- HfTiO4 (P2/c): PBEsol calculated band gap E_g 2.7 eV; vs measured: HfTiO4 (orthorhombic, Pbcn): optical gap = 3.42 eV (film, annealed, indirect allowed transition, XPS Hf:Ti 0.38:0.62, optical absorption)
- In4Se3S (Pm): PBE+D3(BJ) (remark: without LO-TO splitting) highest Γ-point phonon frequency 269 cm^-1
- KSb (P21/c): PBE closest atom–atom distance 2.883 angstrom
- Nb5CN4 (I4/m), (110)-oriented surface, 9.9 Å thick layer: PBEsol calculated band gap E_g 0.0 eV
- ordered In0.75Ga0.25Te (I-42m), Ga-site Ge (Ge_Ga), 1 out of 4: SevenNet-l3i5 (machine-learned potential) ΔE_sub 0.8 eV
- LaHg (P4/mmm), Hg-site Al (Al_Hg), doped at 1 in 16, biaxially strained by +3% in the (001) plane: PBEsol ΔE_sub 0.5 eV
- MgGeN2 (P3m1), (11-20)-oriented surface, 6.4 Å thick layer: GLLB-SC calculated band gap E_g 2.7 eV; vs measured: MgGeN2 (Pna21): band gap = 4.28 eV (film, optical transmittance)
- HfN (P63/mmc), (10-10)-oriented surface, 10.8 Å thick layer: PW91 (remark: doubtful: it includes the strain energy of another functional's geometry) surface formation energy 2.2 J/m²
- Ru2RhNiAl4 (Cmmm): PBEsol atomic volume 13 Å^3/atom
- HfVO4 (P21): PBEsol closest atom–atom distance 1.887 angstrom
- CaPbS2 (R-3m), (11-20)-oriented surface, 8.1 Å thick layer: LDA (remark: doubtful: it includes the strain energy of another functional's geometry) surface formation energy 0.7 J/m²
- MoAu5 (P-3m1): EAM (force field) (remark: doubtful: the cell and its end members may not have kept one structure) ΔH_mix from the Im-3m end members Mo and Au 97.69 meV/atom
- HfTiN (Cmmm): PBEsol mean density of states in a window of roughly ±0.4 eV centred on E_F 0.477 states/eV per atom
- TaNbWSe4S2, sheet: HSE03 (remark: doubtful) E_vac − E_CBM 5.3 eV
- In2GaAl2P2As3 (Pm): r²SCAN hole effective mass (harmonic mean over directions) 0.230 mₑ
- AlBAsSb (R3m), (11-20) surface, 5.8 Å film: WC (remark: doubtful: the gap is so narrow that the bands may be crossed or inverted) calculated band gap E_g 0.1 eV
- Pb2SSe (R-3m), (11-20) surface, 8.5 Å film: PW91 calculated band gap E_g 1.2 eV; vs measured: bulk PbS0.5Se0.5 (alloy, Fm-3m): band gap = 0.33 eV (300 K)
- tetragonal rutile VO2, (100)-oriented surface, 9.2 Å thick layer: PBE average nearest-neighbor distance 1.838 angstrom, extent of the slab's atomic coordinates along the surface normal 8.831 angstrom, closest atom–atom distance 1.750 angstrom
- ordered GaTe0.5Se0.5, nanosheet: PBEsol (remark: doubtful) ionisation energy 5.2 eV
- Ba2LaTaO6 (C2/m), Ag substituting for Ba, 1 in 8: r²SCAN total spin magnetic moment of the cell 1 Bohr magnetons, highest spin magnetic moment among all atomic sites 0.292 Bohr magnetons
- AlBN2 (P3m1), (11-20)-oriented surface, 4.3 Å thick layer: PBE average nearest-neighbor distance 1.612 angstrom, extent of the slab's atomic coordinates along the surface normal 3.264 angstrom, closest atom–atom distance 1.423 angstrom
- rock-salt ScN, (001)-oriented surface, 8.9 Å thick layer: SevenNet-0 (machine-learned potential) surface formation energy 1.1 J/m²
- LiPN2 (I-42d), (110) surface, 4.8 Å film: PBE+D3(BJ) (remark: doubtful: it includes the strain energy of another functional's geometry) surface formation energy 2.3 J/m²
- NaBaSrO6Cl (F-43m), Na-site Ca (Ca_Na), 1 out of 4: PBEsol calculated occupied-unoccupied gap 0.000 eV